## Pb3Mo2O7 (space group I4/mmm)
r2SCAN results
V/N: 13.8 Å³ per atom

## NiPb3P4 (space group I-42m), biaxially strained by -2% in the (100) plane
PBE results
density of states within about 0.2 eV of the Fermi energy: 0.279 states/eV per atom
E_strain: 4.373 meV/atom
⟨σ∥⟩ (tension positive): -1.332 GPa

## BaTaNb2O6 (space group Cm)
LAK results
density of states within about 0.2 eV of the Fermi energy: 0.265 states/eV per atom

## Li3Ga2FeS6, sheet
PBEsol results
remark: not the ground state
formation energy: -0.71 eV/atom

## Ru4Co3 (space group R-3m)
r2SCAN results
density of states within about 0.2 eV of the Fermi energy: 1.189 states/eV per atom
electron spin polarization in an energy window around EF: -12.74 %
maximum local spin moment: 1.875 μB

## B3SbP4 (space group P-4m2), on the lattice of B3AlP4
GFN1-xTB (tight binding) results
density of states within about 0.2 eV of the Fermi energy: 0.280 states/eV per atom

## BiSbSeTe2, 2D slab, +4% in-plane biaxial strain
PBE results
nearest-neighbor distance averaged over all atoms: 3.074 Å
thickness d from the bottommost to the topmost atom: 6.899 Å
smallest first-neighbour distance of selenium: 3.089 Å
distance from Se to its farthest first-shell neighbor: 3.147 Å

## LuCuS2 (space group P3m1)
WC results
V/N: 18.9 Å³ per atom
measured: LuCuS2 (Pnma): volume 20.06 Å³/atom (diffraction)